Task: estimate the DFT (r2SCAN) result for V<sub>2</sub>USi<sub>2</sub>C in P4/mmm, No. 123.
Answer: largest atomic moment 1.86 μB, magnetisation 0.00 T, size of the spin polarisation at Fermi level 0.0 % and lead of parallel spins over the best other order -51 meV per magnetic atom

Task: estimate the DFT (r2SCAN) result for PmKF<sub>4</sub> in P4/mmm, No. 123.
Answer: density 4.47 g/cm³ and energy above competing phases 32 meV/atom

Task: estimate the DFT (r2SCAN) result for Sn<sub>3</sub>Zr<sub>10</sub>Si<sub>3</sub> in P-62m, No. 189.
Answer: net magnetic moment 0.00 μB/atom

Task: estimate the hybrid DFT (HSE06) result for beta-LiAsSe<sub>2</sub>.
Answer: theoretical least direct gap 1.23 eV
In the lab, it shows a band gap of 1.11 eV (powder).

Task: estimate the DFT (PBEsol) result for Zn<sub>2</sub>Ir in Cmcm, No. 63.
Answer: volume 13.5 Å³/atom

Task: estimate the HSE06, with the vacuum from r2SCAN+rVV10 result for the (0 0 1) surface plane of HgTlAsS<sub>3</sub> in Cmce, No. 64.
Answer: ionisation energy by HSE06 4.98 eV and electron affinity by HSE06 at the most stable face 2.91 eV

Q: What does DFT (r2SCAN) give for RbZn2(SeO3)2(OH) in P-1?
A: The formation energy is -1.33 eV/atom.

Q: What does DFT (PBEsol) give for SnCaS<sub>3</sub> in R-3, No. 148?
A: The volume is 23.5 Å³/atom.

Q: What does r2SCAN+rVV10 give for the (01-11) surface plane of GaBaSiH in P3m1, No. 156 (remark: may be polar)?
A: The surface energy is 0.96 J/m2.

Q: What does VASP (PBEsol with hybrid band edges) give for WS<sub>2</sub>–34% WSe<sub>2</sub> solid solution with 10^20.55 cm⁻³ Nb doping, grown at 1100 °C (anion share 0.72)?
A: The log10 of the holes per cm³ is 20.55, the log10 of the solubility per cm³ is 20.60 and the supersaturation is -0.0365 eV.

Task: estimate the DFT (r2SCAN) result for Si: the Si(001) surface with 2 N, 1 O and 1 H added, and 1 Si removed, structure b2fb27.
Answer: energy from the start -2.01 eV

Q: What does HSE06+D3 give for WSI in F-43m, No. 216?
A: The volume is 21.8 Å³/atom.

Task: estimate the DFT (r2SCAN) result for RhSn2 in I4/mcm.
Answer: formation energy -0.36 eV/atom

Task: estimate the hybrid DFT (HSE06) result for PtK<sub>2</sub>Br<sub>4</sub> in P4/mmm, No. 123.
Answer: theoretical band gap 2.75 eV

Q: What does DFT (PBEsol) give for CaLi in Pm-3m, No. 221?
A: The density is 1.28 g/cm³ and the states at Fermi level is 0.93 per eV per atom.

Task: estimate the r2SCAN+rVV10 result for the (111) surface of Rh2P in Fm-3m.
Answer: surface energy 2.04 J/m2